Calculated properties

Ti3Cu4 (I4/mmm), under uniaxial strain of +1.5% in the [110] direction
functional: SOGGA
average DOS within approximately ±0.2 eV of the Fermi level: 0.548 states/eV per atom
spin polarization near the Fermi level: 4.08 %
maximum local spin moment: 0.233 Bohr magnetons
observed: unstrained Ti3Cu4 (I4/mmm): ordered moment = 0.17 μB (single crystal, for Ti, 5 K, single-crystal neutron diffraction)